When hcp Tl is calculated with SevenNet-l3i5 (machine-learned potential), the atomic volume is 31.2 Å^3/atom. In the lab, Tl (P63/mmc) shows a volume of 28.04 Å³/atom (5 K, diffraction). When ordered Hf$_{0.5}$Ti$_{0.5}$Se$_2$ (space group #115) (at 2 gigapascals) is calculated with PET-OMAD-S (machine-learned potential), the atomic volume is 21.4 Å^3/atom. We ran PET-OMat-S (machine-learned potential) on Al2 Co1 Ni2 Ti1 (space group #38) (at 12 gigapascals) and found that its atomic volume is 11.8 Å^3/atom. We ran r2SCAN on Cd4ZnSe5 (space group I-4m2) (-0.8% uniaxial strain along [001]) and found that its atomic volume is 27.5 Å^3/atom. When Au1 Li1 (space group #10) is calculated with PBE, the atomic volume is 16.2 Å^3/atom. We ran r2SCAN on Ba1 Ga1 Li3 Te4 (space group #215) and found that its atomic volume is 33.5 Å^3/atom. We ran PET-OMat-S (machine-learned potential) on Ag1 Al1 Au1 (space group #160) and found that its atomic volume is 17.4 Å^3/atom. When ordered In$_{0.75}$Ga$_{0.25}$Se (space group #65) is calculated with r2SCAN, the atomic volume is 24.4 Å^3/atom. When β-Cu$_2$P$_2$O$_7$ (space group #12) is calculated with CHGNet 0.3.0 (machine-learned potential) (remark: not the ground state), the atomic volume is 11.5 Å^3/atom. As measured, Cu2P2O7 (C2/m) has a volume of 10.91 Å³/atom (diffraction). We ran PBEsol on ordered Sn$_{0.625}$Si$_{0.375}$ (space group #156) (-0.75% isotropic strain within the (0001) plane) and found that its atomic volume is 28.2 Å^3/atom. When ordered Mg$_{0.25}$Zn$_{0.75}$O (space group #6) (at 8 gigapascals) is calculated with PBE, the atomic volume is 11.7 Å^3/atom. When B2 Ga1 N2 P1 (space group #156) is calculated with PET-OMAD-S (machine-learned potential), the atomic volume is 9.6 Å^3/atom. We ran r2SCAN+rVV10 on Ba2 O6 Sn1 Ti1 (space group #225) (at 6 gigapascals) and found that its atomic volume is 12.9 Å^3/atom. When hexagonal BN (uniaxial strain ε = -1.5% along [0001]) is calculated with rev-vdW-DF2, the atomic volume is 8.8 Å^3/atom. When unstrained BN (P63/mmc) is measured, the volume is 9.04 Å³/atom (diffraction). We ran GFN1-xTB (tight binding) on rock-salt PbSe (space group #225) (uniaxial strain ε = +0.8% along [110]) and found that its atomic volume is 26.0 Å^3/atom. In experiments on unstrained PbSe (Fm-3m), the volume is 28.71 Å³/atom (diffraction). When ordered Ga$_{0.5}$Al$_{0.5}$P (space group #8) is calculated with MACE-MPA-0 (machine-learned potential), the atomic volume is 20.9 Å^3/atom.